First-principles data

Crystal	Space group	System	Theory	Volume per atom [Å³ per atom]	measured
rhombohedral Ba2AuS2Br	R-3m	-	SevenNet-0 (machine-learned potential)	38.0	-
rhombohedral Ta2V3Rh	R-3m	-	SevenNet-0 (machine-learned potential)	15.3	-
orthorhombic BaScCuSe3	Cmcm	-	r2SCAN	24.2	-
monoclinic CdGeI4	C2/m	P = 8 GPa	r²SCAN+rVV10	28.9	-
monoclinic O (oxygen)	C2/c	-	LDA	10.5	-
tetragonal HfZr3O8	I-42m	(100) plane strained biaxially by -0.75%	PET-OMat-S (machine-learned potential)	11.3	-
CaAgTeI	R-3m	-	HSE06+D3	32.9	-
orthorhombic Sr2TaNO3	Immm	(001) plane strained biaxially by +1.5%	PBEsol	14.8	-
USiS	P4/nmm	+2.4% biaxial strain in the (001) plane	TM	18.9	unstrained USiS (P4/nmm): volume 19.59 Å³/atom (diffraction)
tetragonal SrScSb	I4/mmm	-	PBEsol	29.2	-
triclinic SiO2 (silicon(IV) oxide)	P1	+1% uniaxial deformation along [100]	HSE06	17.2	unstrained SiO2 (P1): volume 14.74 Å³/atom (diffraction)
tetragonal V7Mo	I4/mmm	-	PBEsol	13.2	-